Simulation summary

[r2SCAN] B2 NiAl, at 3 GPa: theoretical band gap = 0.00 eV; vs expt.: NiAl (CsCl structure, Pm-3m) at ambient pressure: band gap = 0 eV (metallic, no gap)
[r2SCAN] C14 Laves phase CaLi2 in P63/mmc: theoretical band gap = 0.00 eV
[PBEsol] EuGeN2 in P3m1, +2.4% uniaxial strain along [1-100], other dimensions held: theoretical band gap = 0.00 eV
[PBEsol+D3(BJ)] Ge3Si3N8 in Pm, at 6 GPa: theoretical band gap = 3.54 eV
[LDA] LiI in Fm-3m, no. 225, at 1 GPa: theoretical band gap = 4.19 eV; vs expt.: LiI (rock salt, Fm-3m) at ambient pressure: band gap = 6.1 eV (mostly low-temperature values)
[r2SCAN] epsilon-In₂S₃: theoretical band gap = 0.79 eV; vs expt.: In2S3 (β, I41/amd): band gap = 2.0 eV (direct)
[PBEsol] Al2S3 in Cc: theoretical band gap = 2.79 eV; vs expt.: Al2S3 (wurtzite): band gap = 4.1 eV (298 K)
[HSE06@PBE] alpha-Cs₃Sb₂Cl₉ in P321, no. 150, at 2 GPa: theoretical band gap = 2.72 eV; vs expt.: Cs3Sb2Cl9 (P321) at ambient pressure: band gap = 2.96 eV (powder, diffuse reflectance)
[HSE06@PBE] AlBNAs in P-6m2, no. 187, +1% biaxial strain in the (0001) plane, other dimensions held: theoretical band gap = 1.05 eV
[PBEsol] In₂PSb in P-4m2, no. 115, +1.2% shear strain between [100] and [001]: theoretical band gap = 0.00 eV
[SCAN] SrZrN₂ in R-3m, no. 166: theoretical band gap = 0.52 eV
[WC] SnO₂ in Fd-3m, no. 227, at 1.5 GPa: theoretical band gap = 1.87 eV; vs expt.: SnO2 (phase not stated) at ambient pressure: band gap = 3.5 eV (before swift heavy ion irradiation)
[HSE06@PBE] MgCdS₂ in R3m, no. 160, +1% biaxial strain in the (0001) plane: theoretical band gap = 2.88 eV
[PBE0@PBE] GeF₂ in Pnma, no. 62, +0.75% biaxial strain in the (001) plane (remark: doubtful: the step to a band edge, which was taken from another method's bands, may not hold here): theoretical band gap = 5.97 eV
[GLLB-SC] SiO₂ in P6₂22, no. 180, +2% biaxial strain in the (0001) plane, other dimensions held: theoretical band gap = 9.29 eV; vs expt.: unstrained SiO2 (phase not stated): band gap = 9.0 eV (300 K)
[GW (G0W0@PBEsol)] In₃AlO₆ in R3, no. 146, -3.6% biaxial strain in the (0001) plane: theoretical band gap = 3.55 eV
[HSE06@PBE] Zr₃Si₃N₈ in R3, no. 146, -1.2% biaxial strain in the (0001) plane: theoretical band gap = 3.86 eV
[PBE] gamma-TiCu in P4/nmm, -1% biaxial strain in the (100) plane: theoretical band gap = 0.00 eV
[HSE06] Hf₂TiGeO₈ in P2/m, no. 10: theoretical band gap = 3.75 eV
[r2SCAN] rock-salt ScS, +3% biaxial strain in the (111) plane: theoretical band gap = 0.00 eV; vs expt.: unstrained ScS (Fm-3m): band gap = 0 eV (a metal, no gap)
[revPBE] Mn₂CoO₃ in P-3m1, no. 164 (remark: doubtful: the gap is so narrow that the bands may be crossed or inverted): theoretical band gap = 0.14 eV
[PBE0@PBE] CO2 in P42/mnm, at 4 GPa: theoretical band gap = 3.08 eV
[PBE] CeRu₂Si₂ in I4/mmm, no. 139, -1% biaxial strain in the (100) plane: theoretical band gap = 0.00 eV; vs expt.: unstrained CeRu2Si2 (tetragonal, I4/mmm): band gap = 0 eV (a metal, no gap)
[PBEsol] SrZrPd₂Bi₂ in R3m, no. 160, -1% uniaxial strain along [1-100]: theoretical band gap = 0.00 eV